CeAu3Al7 (R-3c): calculated and measured properties

### Volume
| source | value | notes |
|---|---|---|
| expt. | 18.19 Å³/atom | diffraction |
| r2SCAN meta-GGA | 18.29 Å³/atom | calculated |